Computed values

DD-r2SCANH predicts that ordered Sn0.5Si0.5O2 in I-4, #82 (+1.5% (001) biaxial strain) has a calculated smallest direct gap of 7.992 eV.
TASK gives tritin tetroxide in P21/c, #14 (+2.4% (100) biaxial strain) a calculated smallest direct gap of 3.386 eV.
HSE06 gives SrCdSSe in R3m a calculated smallest direct gap of 2.729 eV.
AK13 predicts that CaO3 in Aea2, #41 (+1.5% (001) biaxial strain) has a calculated smallest direct gap of 3.694 eV.
HSE06 predicts that Sn5Ge4Si in Imm2 (at 6 GPa) (remark: doubtful) has a calculated smallest direct gap of 0.278 eV.
DD-PBE0 gives TlCdSbCl6 in P312, #149 a calculated smallest direct gap of 4.820 eV.
HSE12s+SOC predicts that Al2InGaN4 in Amm2 has a calculated smallest direct gap of 3.171 eV.
In the lab, unstrained Cu2CdSiS4 (orthorhombic, Pmn21) shows a band gap of 2.45 eV. HSE06 predicts that Cu2CdSiS4 in Pmn21, #31 (-1.5% uniaxial deformation along [010]) has a calculated smallest direct gap of 2.328 eV.
r²SCAN predicts that HfSiC2 in Pmc21, #26 has a calculated smallest direct gap of 0.678 eV.
HISS+SOC gives Cd2Zr3O8 in C2/m, #12 (-0.8% uniaxial deformation along [001]) a calculated smallest direct gap of 5.868 eV.
DD-r2SCANH predicts that BiMoN3 in Cmcm, #63 (keeping the YMoN3 lattice) has a calculated smallest direct gap of 1.974 eV.
evGW0@PBEsol predicts that Sc2InAlN4 in Cm, #8 has a calculated smallest direct gap of 2.853 eV.
DD-RSH-CAM gives ordered Mg0.5Hg0.5S in R-3m, #166 (P = 2 GPa) a calculated smallest direct gap of 3.299 eV.
PBEsol gives Ba2GaNbO6 in Fm-3m (+3% biaxial strain in the (111) plane, other dimensions held) a calculated smallest direct gap of 3.175 eV.
QSGW gives Mg2SeTe in P3m1 a calculated smallest direct gap of 3.729 eV.
Measurements on YNbO4 (C2/c) find an optical gap of 4.4 eV (at an unstated temperature, from Tauc plots of transmittance, on a single crystal). r2SCAN-L predicts that tetragonal YNbO4 in I41/a (+0.8% biaxial strain in the (001) plane) has a calculated smallest direct gap of 4.038 eV.
HSE12s gives BaMgB2O5 in C2, #5 (-1% (100) biaxial strain) a calculated smallest direct gap of 6.817 eV, an energy relative to the unstrained cell of 0.957 meV/atom and a mean in-plane stress, positive in tension of -1.172 GPa.
HSE12 predicts that Ba3Sr3S2Se4 in C2, #5 has a calculated smallest direct gap of 3.586 eV.
SCAN gives Rb2NaInI4 in P2/m, #10 a calculated smallest direct gap of 3.253 eV.
B3LYP gives kesterite MgCu2SnSe4 a calculated smallest direct gap of 1.266 eV.
HISS predicts that Fr2CdH4 in I4/mmm (+3.6% shear strain between [001] and [110]) has a calculated smallest direct gap of 2.923 eV, an energy relative to the unstrained cell of 0.550 meV/atom and a shear stress of 0.234 GPa.
HSE06 predicts that KAu2PSe4 in I222 (at 1.5 GPa) has a calculated smallest direct gap of 1.577 eV.
DD-r2SCANH gives Fr2NbOF5 in I4mm, #107 (-1.5% uniaxial deformation along [100]) a calculated smallest direct gap of 9.208 eV.
r2SCAN+D3(BJ) predicts that Hg3GeO4 in P1, #1 has a calculated smallest direct gap of 2.677 eV.